Computed values

Crystal & Space group & Case & Theory & Volume [Å³/atom] & measured \\
\hline
Sr5C2Te & Pmm2 & - & DFT (r2SCAN) & 38.0 & - \\
Ta$_{2}$ZrC$_{2}$ & No. 8 & - & DFT (r2SCAN) & 13.7 & - \\
NiRh$_{2}$O$_{4}$ (nickel rhodite) & No. 109 & - & r²SCAN+U & 11.0 & - \\
Ir2Sb3O6 & P21/c & no spin & r²SCAN+rVV10 & 12.7 & - \\
Y2BiO5 & P-1 & - & r²SCAN+rVV10 & 14.4 & - \\
WTaO$_{5}$ & No. 11 & - & r²SCAN+U & 13.7 & - \\
CrC$_{3}$O$_{6}$ & No. 2 & - & r²SCAN+U+rVV10 & 10.5 & - \\
double perovskite WNiCa$_{2}$O$_{6}$ & - & - & r²SCAN+U & 11.5 & volume = 11.50 Å³/atom (diffraction) \\
Hf$_{2}$PNSe & No. 11 & - & r²SCAN+rVV10 & 18.3 & - \\
Sn$_{2}$BaAsN & No. 7 & - & DFT (r2SCAN) & 29.0 & - \\
FeMgO$_{2}$ & No. 70 & - & r²SCAN+U & 9.8 & - \\
Fe$_{6}$La$_{12}$Sb & No. 204 & - & DFT (r2SCAN) & 28.9 & - \\
MnYSr$_{2}$O$_{5}$ & No. 113 & - & r²SCAN+U & 14.0 & - \\
MoP$_{2}$S$_{2}$ & No. 194 & - & r²SCAN+rVV10 & 19.2 & - \\
AlGe & No. 63 & - & DFT (r2SCAN) & 19.7 & - \\
Ti$_{7}$K$_{7}$SbTe$_{13}$ & No. 1 & - & DFT (r2SCAN) & 30.4 & - \\
V$_{2}$SnO$_{5}$ & No. 15 & - & r²SCAN+U+rVV10 & 10.8 & - \\
GeMo2N4 & Cmc21 & - & DFT (r2SCAN) & 10.8 & - \\
Sb$_{2}$O$_{5}$ (diantimony pentoxide) & No. 15 & spin-restricted & r²SCAN+rVV10 & 11.4 & Sb2O5 (C2/c): volume = 11.37 Å³/atom (diffraction) \\
LaCuTc2O6 & P42/nmc & - & r²SCAN+U & 11.6 & - \\
tetragonal chromium titanium fluoride CrTiF₈ & P4₁2₁2, #92 & - & r²SCAN+U+rVV10 & 12.2 & - \\
AgNi$_{3}$As$_{3}$ & No. 176 & - & r²SCAN+rVV10 & 14.9 & - \\
Cu$_{2}$O$_{5}$Se & No. 70 & - & DFT (r2SCAN) & 12.0 & - \\
LiSc$_{2}$Cr$_{3}$O$_{12}$C$_{2}$ & No. 148 & - & DFT (r2SCAN) & 10.5 & - \\